YBO3 (R-3c) by SevenNet-l3i5 (machine-learned potential) => V/N 12.2 Å³ per atom [expt.: YBO3 (Cmcm): volume 10.89 Å³/atom (diffraction)]
tetragonal Co4Cu (I4/m) by DFT (PBEsol) => V/N 10.7 Å³ per atom
monoclinic Ta2NbSbO10 (Pm), +1.5% equibiaxial strain in (010) by PBE0@PBE => computed smallest valence-to-conduction band gap at the same k-point 4.580 eV
monoclinic ordered In0.75Ga0.25P0.5Sb0.5 (Cm) by M06-SX => computed band-gap energy 0.35 eV
SnO (Pmn21), -1.5% biaxial strain in the (100) plane by r²SCAN+rVV10 => hole effective mass (harmonic mean over directions) 0.756 m_e, strain energy Es 1.743 meV/atom, direction-averaged in-plane stress σip (positive for tension) -0.656 GPa
orthorhombic Ba5Bi4 (Cmce) by SevenNet-0+D3(BJ) (machine-learned potential) (remark: without LO-TO splitting) => top zone-centre optical mode 74 cm^-1
orthorhombic W4Ru2CoCu (Amm2) by PET-OMat-S (machine-learned potential) => shear modulus (VRH average) 104.2 GPa, Hill Young's modulus EH 275.2 GPa, Voigt-Reuss-Hill Poisson ratio ν_VRH 0.321, longitudinal acoustic velocity (polycrystalline average) 5.077 km s⁻¹, vt (polycrystal) 2.607 km s⁻¹, θD^el 357.7 K
rhombohedral ordered In0.5Al0.5Te (R3m) by DFT-LDA (remark: doubtful: it includes the strain energy of another functional's geometry) => total energy with respect to the I4/mcm structure 34.65 meV/atom